DFT results

Crystal; Space group; Case; Method; Volume per atom [A^3/atom]; expt.
DyFe6Ga6; No. 71; -; r2SCAN meta-GGA; 14.2; -
Rb2Au5In3; No. 12; -; r2SCAN meta-GGA; 26.1; -
HgCd4S5; No. 160; -; r2SCAN meta-GGA; 25.5; -
Nb4GaC2; Cmcm; -; r2SCAN meta-GGA; 13.9; -
K2Pb2O3; No. 199; -; r2SCAN+rVV10; 20.8; volume 21.31 Å³/atom (diffraction)
AlSbO3; No. 148; -; r2SCAN meta-GGA; 14.8; -
Cu2CoSiO5; No. 12; -; r2SCAN+U; 11.8; -
ThGeTe; I4/mmm; -; r2SCAN meta-GGA; 27.4; -
Zr4Ir; No. 87; -; r2SCAN meta-GGA; 20.8; -
proustite silver orthothioarsenite; -; -; r2SCAN meta-GGA; 21.7; volume 20.83 Å³/atom (35 K, diffraction)
C15 YIr2; -; -; DFT (PBEsol); 17.5; volume 17.75 Å³/atom (diffraction)
weberite calcium pyroantimonate; -; -; r2SCAN meta-GGA; 12.7; Ca2Sb2O7 (Fd-3m): volume 12.27 Å³/atom (diffraction)
Fe5B6; No. 65; -; r2SCAN meta-GGA; 7.9; -
Ag2PdO2; No. 71; -; r2SCAN meta-GGA; 13.7; volume 13.56 Å³/atom (diffraction)
Ti3Se; No. 82; -; r2SCAN meta-GGA; 16.2; -
KSnS3; No. 2; -; r2SCAN+rVV10; 26.2; -
NdFeSi; P4/nmm; -; DFT (PBEsol); 18.4; -
SrO2; I4/mmm; -; r2SCAN meta-GGA; 13.9; volume 13.76 Å³/atom (diffraction)
β-Mg2P2O7; C2/m; -; r2SCAN meta-GGA; 10.7; volume 10.69 Å³/atom (diffraction)
HfCoGe2; No. 129; -; r2SCAN meta-GGA; 15.8; -
CaAuP; No. 194; -; r2SCAN meta-GGA; 20.8; volume 20.47 Å³/atom (diffraction)
NdP5; No. 11; -; r2SCAN meta-GGA; 21.6; -
trisilver phosphate; No. 164; -; r2SCAN meta-GGA; 13.8; Ag3PO4 (P-43n): volume 13.68 Å³/atom (diffraction)
FeCo14Ga; No. 65; -; r2SCAN meta-GGA; 11.2; -
Ba3(PO4)2; R-3m; -; HSE06 hybrid DFT; 14.8; volume 14.63 Å³/atom (300 K, diffraction)
SiI2Cl; C2/m; -; r2SCAN meta-GGA; 41.5; -
chalcopyrite zinc tin diarsenide; -; -; r2SCAN+rVV10; 25.0; volume 25.04 Å³/atom (diffraction)
germanium(II) selenide; No. 166; -; r2SCAN+rVV10; 23.7; GeSe (Pnma): volume 22.91 Å³/atom (diffraction)
La3Mn2S6Cl; P21; -; r2SCAN meta-GGA; 24.0; -
GeSiS4; I-4; -; r2SCAN meta-GGA; 23.4; -
TiGe; Pnma; -; r2SCAN meta-GGA; 15.9; -
Sc2Fe3Ga4; No. 36; spin-restricted; r2SCAN meta-GGA; 14.7; -